Calculations on ZrGeO4 [R-3m] with LDA yield an E_f of -2.60 eV atom⁻¹.
Calculations on monoclinic Au2Co2Ti3Hf [No. 8] (5 GPa) with r2SCAN yield a d_max from Au to its first coordination shell of 2.828 Å and a relative volume variation of -3.099 %.
With HSE06+D3, we obtain for orthorhombic CSe2 [No. 60] a theoretical direct gap E_g,dir of 3.133 eV and a direction-averaged hole mass m_h (harmonic mean) of 0.923 m₀.
With PET-OMat-S (machine-learned potential), we obtain for rhombohedral SnMg4S2Se3 [No. 166] an E_f of -1.10 eV atom⁻¹.
Calculations on PbCrF4 [C2/m] with SevenNet-0 (machine-learned potential) yield a volume per atom of 16.5 A^3/atom.
With PBEsol, we obtain for rhombohedral AlGa4N2As3 [No. 160] (10 GPa) a density of states within about 0.2 eV of the Fermi energy of 0.089 states/eV per atom.
Calculations on tetragonal In5CoLa [No. 123] ([100]–[001] shear strain: +0.75%) with PET-OMat-S (machine-learned potential) yield an energy difference ΔE with respect to the unstrained lattice of 0.138 meV atom⁻¹ and a τ of 0.248 GPa.
Calculations on cubic Al6Ba4O12Te [No. 217] with DD-r2SCANH yield a theoretical energy gap of 4.88 eV.
With HSE06, we obtain for tetragonal PbCa3Se4 [No. 123] a volume per atom of 27.2 A^3/atom.
With vdW-DF-cx, we obtain for monoclinic Nb3HfN4 [No. 12] a volume per atom of 11.1 A^3/atom.
Calculations on hexagonal InMo2C [No. 194] with PET-OMat-S (machine-learned potential) yield an E_f of -0.04 eV atom⁻¹.
With PET-OMat-S (machine-learned potential), we obtain for Cr3Si-type PtV3 (-1% biaxial strain parallel to (001)) a volume per atom of 13.7 A^3/atom. When unstrained PtV3 (Pm-3n) is measured, the volume is 13.95 Å³/atom (diffraction).
Calculations on trigonal TiCaN2O8 [No. 147] with MACE-MPA-0 (machine-learned potential) yield a wavenumber of the lowest-lying optical phonon at the Brillouin zone centre (negative if imaginary) of -83.03 1/cm.
With EAM (force field), we obtain for rhombohedral AlMo4W2Ti [No. 166] (R-3m ordering, 50% unlike pairs) a volume per atom of 16.2 A^3/atom.
Calculations on cubic Zn2NF [No. 227] with r2SCAN yield a D_calc of 6.199 g cm⁻³, an average distance from each atom to its closest neighbor of 2.155 Å, an a of 8.887 Å and an avg. NN distance at the Zn site (6 neighbors) of 2.233 Å.
Calculations on tetragonal Co2FeHf3 [No. 123] with PET-OMat-S (machine-learned potential) yield a Hill shear modulus of 65.56 GPa, a polycrystalline Young's modulus (Hill) of 171.5 GPa, an elastic constant C11 of 252.5 GPa, an elastic constant C12 of 96.94 GPa, an elastic constant C13 of 100.3 GPa and an elastic constant C33 of 241.4 GPa.
With rev-vdW-DF2+SOC, we obtain for rhombohedral MnCl3 [No. 148] a theoretical energy gap of 0.00 eV.
With HSE06, we obtain for cubic CuNaKRbF6 [No. 216] a theoretical energy gap of 3.92 eV.
With PBEsol, we obtain for BaLaMn2S5 [P4/mmm] (-1.5% biaxial strain in the (001) plane) a volume per atom of 21.0 A^3/atom.
With PBEsol, we obtain for cubic TlIrNbLi [No. 216] (using the LiNbIrAl cell parameters) an average distance from each atom to its closest neighbor of 2.648 Å and an avg. NN distance at the Tl site (8 neighbors) of 2.648 Å.
Calculations on orthorhombic ScHSSe [No. 36] (+3% biaxial strain parallel to (010)) with HSE06+D3(BJ) yield a theoretical direct gap E_g,dir of 2.486 eV, a direction-averaged hole mass m_h (harmonic mean) of 0.683 m₀ and a median optical transition energy of 6.030 eV.
With BLYP, we obtain for tetragonal Au2KPO4 [No. 121] (remark: doubtful: it includes the strain energy of another functional's geometry) an E_f of -1.13 eV atom⁻¹.
With MACE-MPA-0 (machine-learned potential), we obtain for tetragonal Tl2GaFe3 [No. 123] a wavenumber of the lowest-lying optical phonon at the Brillouin zone centre (negative if imaginary) of 46.87 1/cm.
With PBEsol, we obtain for rhombohedral VSi4C5 [No. 160] a volume per atom of 10.6 A^3/atom.
With r2SCAN, we obtain for rhombohedral InBPAs [No. 160] a D_calc of 5.160 g cm⁻³, an average distance from each atom to its closest neighbor of 2.143 Å, an a of 3.123 Å, a cell parameter along the c axis of 26.47 Å and an avg. NN distance at the In site (4 neighbors) of 3.007 Å.
With PBEsol+SOC, we obtain for FeCo2Cd [P4/mmm] a net magnetic moment μ of 1.42 μB/atom.
With HSE06, we obtain for monoclinic Zn4Cd2S2TeSe3 [No. 8] (under uniaxial strain of -1% in the [001] direction) a d_max from Se to its first coordination shell of 2.683 Å and an average transverse strain of 0.306 %.
Calculations on tetragonal HgMgGe2P4 [No. 82] with PBEsol yield a bulk elastic modulus of 72 GPa.
With SevenNet-l3i5 (machine-learned potential), we obtain for rhombohedral Cu3Co4 [No. 166] a wavenumber of the lowest-lying optical phonon at the Brillouin zone centre (negative if imaginary) of 51.59 1/cm.
With HSE06, we obtain for monoclinic RhCrV2Ta2 [No. 10] a density of states within about 0.4 eV of the Fermi energy of 0.447 states/eV per atom.
Calculations on thortveitite-type Sc2Ge2O7 (6 GPa) with r2SCAN50 yield an optical absorption threshold at 10 per micron of 10.24 eV, a reflectance at 589 nm of 6.187 %, an index of refraction at 589 nm of 1.662, an extinction coefficient k at 589 nm of 0.000, an index of refraction at 193 nm of 1.772 and an extinction coefficient k at 193 nm of 0.000. When Sc2Ge2O7 (C2/m) at ambient pressure is measured, the refractive index is 1.847.
With HSE06, we obtain for cubic Ni7Rh [No. 225] (-1.6% biaxial strain parallel to (001)) a theoretical energy gap of 0.00 eV.